Calculated properties

When tetragonal CSi3 (P-4m2) is calculated with GFN1-xTB (tight binding), the bulk elastic modulus is 129 GPa.

We ran PBEsol on rhombohedral Mg2ScGa3O8 (R-3m) and found that its density is 4.722 g cm⁻³, its average distance from each atom to its closest neighbor is 1.994 Å, its lattice constant a is 5.964 Å, its c is 14.75 Å and its mean bond length between the Sc site and its 6 nearest neighbours is 2.086 Å.

When monoclinic CoNi2Cu (P2/m) is calculated with PBEsol, the lattice constant a is 4.296 Å, the b is 2.442 Å, the c is 4.317 Å, the density is 9.394 g cm⁻³, the average distance from each atom to its closest neighbor is 2.442 Å and the β (conventional cell) is 110.6 °.

We ran r2SCAN+D3(BJ)-ATM on a freestanding sheet of ZrTiTe4 (strained +1.2% along both in-plane axes) (remark: doubtful) and found that its minimum optical phonon frequency ω_min at the Γ point (imaginary modes negative) is 67.19 1/cm.

We ran PW91 on ZrVSe4 (P4/mmm) (remark: doubtful: it includes the strain energy of another functional's geometry) and found that its E_f is -0.67 eV atom⁻¹.

We ran PBEsol on Ti2Ta2Ru5Ni (P4mm) and found that its V/N is 14.3 A^3/atom.

Experimentally, AgZr2 (I4/mmm) has a volume of 21.08 Å³/atom (diffraction). When AgZr2 (Cmcm) is calculated with EAM (force field) (remark: doubtful: it relaxed to a cell whose proportions differ from the given one's by over 8%), the V/N is 21.4 A^3/atom.

We ran PBEsol on monoclinic Cs2HfS3 (P2_1/m) (-1.5% [001] uniaxial strain) (remark: doubtful) and found that its orientationally averaged effective hole mass (harmonic average) is 0.812 m_0.

We ran PBE on trigonal GaAlNAs (P3m1) and found that its V/N is 16.6 A^3/atom.

Measurements on Co (Im-3m) find a saturation moment per atom of 1.41 μB (bcc). When bcc Co is calculated with WC+SOC, the net spin moment is 1.75 μB per atom.

We ran PBE on rhombohedral Ga3Al2P5 (R3m) and found that its V/N is 20.9 A^3/atom.

When trigonal Nb2Si4C3Ge3 (P3m1) is calculated with PET-OMAD-S (machine-learned potential), the c44 is 30.74 GPa, the Voigt-Reuss-Hill Poisson ratio ν_VRH is 0.351, the polycrystalline longitudinal sound velocity is 5.936 km/s, the transverse acoustic velocity vT in polycrystalline form is 2.846 km/s and the Debye characteristic temperature from elastic data is 375.1 K.

We ran WC on rhombohedral MgZnSn2O6 (R3) and found that its electron band mass is 0.24 m_0.

When a freestanding sheet of MoSe2 is calculated with GFN1-xTB (tight binding) (remark: without LO-TO splitting), the ω_max(Γ) is 302 1/cm.

We ran PBEsol on orthorhombic W4Mo3 (Fmmm) and found that its lattice constant a is 3.145 Å, its b is 4.459 Å, its c is 31.08 Å, its density is 15.59 g cm⁻³, its average distance from each atom to its closest neighbor is 2.719 Å and its distance from molybdenum to the closest atom in its first coordination shell is 2.717 Å.

When orthorhombic ErNbO4 (Cmmm) is calculated with MACE-MPA-0 (machine-learned potential), the V/N is 13.5 A^3/atom.